Computed values

crystal, space group, case, functional, remark, result, experiment
triclinic MoWS2Se2, "P1, triclinic", "neutral Se vacancy (site 2 of 4), 24-atom cell, μi = μi(pure element)", MACE-MPA-0+D3(BJ) (machine-learned potential), -, defect formation energy 2.86 eV, -
orthorhombic PtRu3, "Pmm2, orthorhombic", -, r2SCAN meta-GGA, -, cell length a 2.734 Å; unit-cell parameter b 4.327 Å; lattice constant c 4.725 Å, -
ZnNi, -, "(110)-oriented film, around 8 Å in thickness", GGA-PBE, -, cell length a 3.279 Å; unit-cell parameter b 3.833 Å; mean nearest-neighbor separation 2.489 Å; height difference Δz between the highest and lowest atoms 5.960 Å, -
hexagonal Ir6ThLaB4, "P6/mmm, hexagonal", -, GGA-PBEsol, -, D(E) averaged from about 0.4 eV below to about 0.4 eV above EF 0.375 states/eV per atom; polycrystalline shear modulus in the Voigt-Reuss-Hill approximation 118.1 GPa; Young's modulus (Voigt–Reuss–Hill average) 307.9 GPa; C11 482.8 GPa; C12 132.4 GPa; C13 218.7 GPa, -
delafossite InCuO2, R-3m, -, GGA-PBE, -, cell volume per atom 14.2 Å³ per atom, volume 13.60 Å³/atom (diffraction)
Ni2Ag3, -, "(100) film, about 8 Å thick", GGA-PBEsol, -, cell length a 2.748 Å; unit-cell parameter b 6.763 Å; mean nearest-neighbor separation 2.571 Å; height difference Δz between the highest and lowest atoms 6.290 Å, -
monoclinic Sb3GaSe2S2Te2, "Cm, monoclinic", -, r²SCAN+D4, doubtful: the cell and its end members may not have kept one structure, mixing energy relative to Sb3GaSe4Te2 and Sb3GaS4Te2 in the Cm structure 14.15 meV atom⁻¹, -
monoclinic ZnMgO2, "Cm, monoclinic", "Cu replacing Zn (site 3 of 3), 11.1% Cu substitution", r2SCAN meta-GGA, -, cell length a 10.68 Å; unit-cell parameter b 3.213 Å; lattice constant c 9.141 Å; mean distance between the dopant and its 4 nearest neighbours 1.986 Å; change in average atomic volume -0.094 %, -
cubic AlFe4GeO8, "F-43m, cubic", -, GGA-PBE, -, theoretical electronic band gap 0.00 eV, -
hexagonal VWO4, "P-6m2, hexagonal", "N replacing O (next to 3 V), on 1 of 16 sublattice sites", DFT-LDA, -, D(E) averaged from about 0.4 eV below to about 0.4 eV above EF 0.298 states/eV per atom; spin polarization near the Fermi level -5.68 %; cell spin magnetic moment 2.118 Bohr magnetons; highest spin magnetic moment among all atomic sites 0.521 Bohr magnetons, -
tetragonal Ni2LaSiGe(110) surface, "I4mm, tetragonal", thickness t = 8.2 Å, GGA-PBEsol, -, theoretical electronic band gap 0.00 eV, -
monoclinic SnSiO4, "P2, monoclinic", "N replacing O (site 5 of 6), 8.33% N substitution", PBE+D3, -, cell spin magnetic moment 1 Bohr magnetons; highest spin magnetic moment among all atomic sites 0.743 Bohr magnetons, -
rock-salt ZnO, "Fm-3m, cubic", -, GW (G0W0@PBE), -, theoretical electronic band gap 2.04 eV, "ZnO (hexagonal): band gap 3.3 eV (298 K, direct, approximate)"
Ru, Cmcm, -, r2SCAN meta-GGA, -, D(E) averaged from about 0.4 eV below to about 0.4 eV above EF 0.774 states/eV per atom, -
BiSb3Se2Te2S2, Cm, -, PET-OMAD-S+D3(BJ) (machine-learned potential), -, bulk modulus K 42 GPa, -
orthorhombic Ta3B4, "Immm, orthorhombic", "Zr replacing Ta (12-fold site), on 1 of 15 sublattice sites", GGA-PBEsol, -, energy of substitution -0.86 eV, -